First-principles data

HSE06 run on ordered Mg0.25Zn0.75O (No. 25), +0.8% uniaxial strain along [100] finished: calculated smallest direct gap = 2.845 eV [expt.: Mg0.25Zn0.75O (alloy, P63mc): band gap = 3.83 eV (film, optical absorption)]
HSE06 run on Ge2ZrTiO6 (No. 107), at 10 GPa finished: calculated smallest direct gap = 3.269 eV
PBEsol0 run on ordered Hf0.5Zr0.5O2 (No. 11) finished: calculated smallest direct gap = 6.688 eV
GW (G0W0 from PBE) run on GaN finished: calculated smallest direct gap = 3.119 eV [expt.: band gap = 3.4 eV (2H)]
revPBE run on GaAlSb2 (P3m1) (remark: doubtful: the gap is so narrow that the bands may be crossed or inverted) finished: calculated smallest direct gap = 0.096 eV
GW (G0W0 from PBE) run on monoclinic InSe finished: calculated smallest direct gap = 1.521 eV [expt.: InSe (hexagonal layered): smallest direct gap = 1.4 eV]
vdW-DF2 run on B2NP (No. 187) finished: calculated smallest direct gap = 0.273 eV
rSCAN run on Bi2LiNaF12 (No. 166) finished: calculated smallest direct gap = 3.092 eV